Computed values

1. O4 Sb1 Ta1 (Pnc2): r2SCAN highest Gamma-point phonon wavenumber of the calculated cell 822.5 cm⁻¹
2. Y4Sb3As (Pm-3m): PBEsol formation energy per atom -1.27 eV atom⁻¹
3. ordered Mg$_{0.25}$Zn$_{0.75}$Te (R3m): B1WC computed band gap E$_g$ 2.13 eV; vs experiment: Mg0.25Zn0.75Te (alloy, F-43m): band gap = 2.4 eV (UV-vis-NIR transmittance)
4. B1 Cl2 K1 O3 Zn2 (R32), +0.75% equibiaxial strain in (0001): SevenNet-l3i5 (machine-learned potential) elastic strain energy 0.725 meV per atom, mean in-plane stress σ$_∥$ (positive = tensile) 0.717 GPa
5. CaGa2Se4 (P-42m): r2SCAN m$_e$* 0.21 m_0
6. MgCd3Te4 (Amm2): r2SCAN formation energy per atom -0.69 eV atom⁻¹
7. Au1 Cl1 Rb2 (Cmcm): PET-MAD-S 1.6 (machine-learned potential) atomic volume 36.6 A^3/atom
8. B6 Ga1 In2 (R$\bar{3}$m): r2SCAN DOS near E$_F$ (about ±0.2 eV) 0.245 states/eV per atom
9. As2 Cu2 Ti1 (P$\bar{3}$m1): PBEsol+DMFT largest screened d-shell local moment in the paramagnetic phase 0.132 μB, largest instantaneous d-electron local moment 1.595 μB, quasiparticle mass enhancement 1.181
10. chalcopyrite zinc silicon arsenide, P = 3 GPa: HSE06 computed direct band gap 1.746 eV; vs experiment: ZnSiAs2 (I-42d) at ambient pressure: smallest direct gap = 2.13 eV (300 K, A transition, electroreflectance)
11. Al2 Cu1 Rh1 (P4/mmm): HSE03 computed band gap E$_g$ 0.00 eV
12. Al1 Sc3 Si2 (Immm), shear strain of +1.12% between the [100] and [010] directions: r2SCAN lowest ω$_{opt}$(Γ) (< 0 if imaginary) 154.6 cm⁻¹
13. Al4 Pb4 Sc3 Y1 (Cm): HSE06 formation energy per atom -0.32 eV atom⁻¹
14. ordered Sn$_{0.25}$Si$_{0.75}$ (Cmcm), -0.75% equibiaxial strain in (100): AM05 DOS near E$_F$ (about ±0.2 eV) 0.194 states/eV per atom, mean in-plane stress σ$_∥$ (positive = tensile) -0.857 GPa
15. Hf1 Mo1 Ti1 Zn1 (P4mm): PBEsol DOS near E$_F$ (about ±0.2 eV) 0.886 states/eV per atom, mean Fermi speed 3.443 10⁵ m/s, Hill-averaged shear modulus G$_H$ 46.19 GPa, aggregate Young's modulus Y (VRH) 124.7 GPa, C11 220.2 GPa, C12 117.5 GPa
16. C3 Ge2 Si4 Sn1 (Cm): r2SCAN+rVV10 atomic volume 14.9 A^3/atom